With DFT-r2SCAN, we obtain for rhombohedral V$_3$Si$_4$C$_7$ (space group R3m, #160) (at a pressure of 7.5 GPa) a lattice parameter along the a axis of 3.066 Å, a c of 53.96 Å, a ρ of 3.960 g/cc, an average nearest-neighbor distance of 1.880 Å and a ⟨d$_{NN}$⟩ (V site, 4-fold coordination) of 1.928 Å.
Calculations on tetragonal Ba$_3$CaAg$_4$Se$_2$Te$_2$F$_4$ (space group I4mm, #107) (ε$_{biax}$ = +2.4% in the (001) plane) with SevenNet-l3i5 (machine-learned potential) yield an average volume per atom of 23.9 Å^3/atom.
With rVV10, we obtain for triclinic C$_{12}$H$_{12}$N$_2$O$_2$ (space group P$\bar{1}$, #2) (at a pressure of 3 GPa) an average volume per atom of 7.9 Å^3/atom.
With MACE-MPA-0 (machine-learned potential), we obtain for cubic EuMg$_5$ (space group F$\bar{4}$3m, #216) a minimum optical phonon frequency ω$_{min}$ at the Γ point (imaginary modes negative) of 90.38 cm^-1.
Experimentally, unstrained Al4SiO8 (mullite, Pbam) has a band gap of 7.7 eV (single crystal, 2:1-mullite). With DFT-HSE06, we obtain for monoclinic Al$_4$SiO$_8$ (space group C2/m, #12) (ε$_{biax}$ = -3.6% in the (001) plane) a computed direct gap E$_g$,dir of 7.266 eV and a mean in-plane stress (negative in compression) of -14.25 GPa.
When MnTe2 (Pa-3) is measured, the volume is 27.89 Å³/atom (diffraction). Calculations on pyrite-type MnTe$_2$ with rev-vdW-DF2 yield an average volume per atom of 21.5 Å^3/atom.
With DFT-HSE06, we obtain for monoclinic Ba$_4$SbBr$_5$ (space group C2/m, #12) an effective mass of electrons of 0.73 m_0.
With DFT-r2SCAN, we obtain for Rb2YBiS4 (space group P2/m) a formation enthalpy of -1.55 eV/atom.